formula	space group	case	method	remark	result	lab value
ZrTe<sub>2</sub>S<sub>6</sub>	C2/m	biaxial ε<sub>∥</sub> = -1%, (001) plane	r2SCAN0	-	calculated E<sub>g</sub> (direct) 2.195 eV	-
LiSr<sub>2</sub>NS	P4/mmm	-	CAM-B3LYP	-	calculated E<sub>g</sub> (direct) 4.279 eV; median of the energy distribution of optical transitions 9.725 eV	-
CdMgS<sub>2</sub>	Pmn2<sub>1</sub>	-	r2SCANh	-	calculated E<sub>g</sub> (direct) 3.102 eV	-
antiperovskite Li<sub>3</sub>SeF	-	-	PBEsol+D3	-	calculated E<sub>g</sub> (direct) 4.189 eV	-
RbKS<sub>5</sub>	Cm	-	HISS	-	calculated E<sub>g</sub> (direct) 3.074 eV	-
SnSi<sub>4</sub>C<sub>5</sub>	I-4	-	DFT-HSE06	-	calculated E<sub>g</sub> (direct) 2.996 eV	-
CdHgSTe	Cm	+1.2% shear strain between [010] and [001]	DFT-r2SCAN	-	calculated E<sub>g</sub> (direct) 0.208 eV	-
K2MgH3F	Immm	-	DFT-r2SCAN	-	calculated E<sub>g</sub> (direct) 4.475 eV	-
2H-SnS<sub>2</sub>	-	+2.25% shear deformation between [0001] and [11-20]	DFT-r2SCAN	-	calculated E<sub>g</sub> (direct) 2.266 eV	unstrained SnS2 (CdI2 type (C6), P-3m1): smallest direct gap = 2.88 eV (direct transition, optical absorption)
InGaN2	I-42d	+1% biaxial strain in the (001) plane	DFT (LDA)	-	calculated E<sub>g</sub> (direct) 0.344 eV	In0.5Ga0.5N (alloy, wurtzite, P63mc): band gap = 1.75 eV (film, 295 K, optical absorption)
GaN	-	+2% biaxial strain in (10-10), no Poisson relaxation	DFT-HSE06	-	calculated E<sub>g</sub> (direct) 2.800 eV	unstrained GaN (wurtzite, P63mc): band gap = 3.42 eV (300 K)
GeSi<sub>5</sub>C<sub>2</sub>	Pmm2	+3.6% strain applied along the [100] axis	HISS	doubtful	calculated E<sub>g</sub> (direct) 0.446 eV	-
Cs2NaAsBr6	Fm-3m	-	DFT (LDA)	-	calculated E<sub>g</sub> (direct) 2.577 eV	-
Ga3AlBN5	R3m	-	HISS	-	calculated E<sub>g</sub> (direct) 4.671 eV	-
Hf2N2S	P-3m1	at 8 GPa	OFR2	-	calculated E<sub>g</sub> (direct) 2.059 eV	-
InAl<sub>3</sub>PAs<sub>3</sub>	Pmm2	-2% strain applied along the [010] axis	DD-r2SCANH	-	calculated E<sub>g</sub> (direct) 2.156 eV	-
Lu2Hf2O5Se2	I4/mmm	-	DFT-HSE06	-	calculated E<sub>g</sub> (direct) 3.155 eV	-
GeS2	P41212	-	DFT-HSE06	-	calculated E<sub>g</sub> (direct) 3.364 eV	-
RbKCaH<sub>4</sub>	I4mm	+1.8% shear deformation between [001] and [100]	PBEsol+D3(BJ)	-	calculated E<sub>g</sub> (direct) 3.180 eV	-
Mg<sub>6</sub>TiO<sub>8</sub>	Fm-3m	-0.75% strain applied along the [001] axis	DFT (LDA)	-	calculated E<sub>g</sub> (direct) 3.722 eV	-
herzenbergite (SnS)	-	at 4.5 GPa	WC	-	calculated E<sub>g</sub> (direct) 0.624 eV	SnS (orthorhombic layered, Pnma) at ambient pressure: smallest direct gap = 1.33 eV (single crystal, 300 K, spectroscopic ellipsometry)
In<sub>2</sub>GaP<sub>3</sub>	P3m1	-2.25% biaxial strain in (0001), no Poisson relaxation	GLLB-SC	-	calculated E<sub>g</sub> (direct) 1.497 eV	-
chalcopyrite CdSnAs<sub>2</sub>	-	biaxial ε<sub>∥</sub> = -1.5%, (100) plane	DFT-HSE06	-	calculated E<sub>g</sub> (direct) 0.301 eV; strain-induced change in total energy 3.229 meV atom⁻¹; average of the two in-plane principal stresses (tension taken as positive) -1.179 GPa	unstrained CdSnAs2 (I-42d): band gap = 0.26 eV
LuInN<sub>2</sub>	I4<sub>1</sub>/amd	-	r2SCAN+rVV10	-	calculated E<sub>g</sub> (direct) 1.534 eV	-
CuBiS2	Pnma	-0.8% uniaxial strain along [001]	DFT-PBEsol	-	calculated E<sub>g</sub> (direct) 0.611 eV	unstrained CuBiS2 (Pnma): band gap = 1.65 eV
Cs3RbCu2P2	Pm	-1.2% biaxial strain in the (100) plane	DD-RSH-CAM	-	calculated E<sub>g</sub> (direct) 2.158 eV	-
SnPb<sub>3</sub>F<sub>4</sub>Br<sub>4</sub>	Cm	+1.6% strain applied along the [010] axis	DD-RSH-CAM+SOC	-	calculated E<sub>g</sub> (direct) 3.450 eV	-
CdGaAsSe	R3m	same cell size and shape as CdInAsSe	HISS+SOC	-	calculated E<sub>g</sub> (direct) 0.587 eV	-
GaAl<sub>2</sub>B<sub>2</sub>Sb<sub>5</sub>	R3m	-	DFT-HSE06	-	calculated E<sub>g</sub> (direct) 0.248 eV	-
Ca3PI3	Pm	on the lattice of Cd3PI3	DFT-r2SCAN	-	calculated E<sub>g</sub> (direct) 1.359 eV	-
C<sub>6</sub>Br<sub>4</sub>O<sub>6</sub>Ru<sub>2</sub>	C2/m	at 2 GPa	HSE06+D3(BJ)	-	calculated E<sub>g</sub> (direct) 3.508 eV	-
InGa4Al2P7	R3m	-	DFT-HSE06	-	calculated E<sub>g</sub> (direct) 2.199 eV	-